Calculated properties

Si4CSn3 (space group #6), at 2 GPa by SevenNet-0 (machine-learned potential) → cell volume per atom 21.8 Å³ per atom
BaCaSn2O6 (space group #123) by DFT (PBEsol) → E_f -2.20 eV atom⁻¹
Sr2ZnN2 (space group I4/mmm) by optB88-vdW → cell volume per atom 19.1 Å³ per atom [measured: volume = 19.24 Å³/atom (diffraction)]
Ga5P2As2Sb (space group #8), -4.5% biaxial strain in the (001) plane by GLLB-SC → calculated minimum vertical band gap 0.796 eV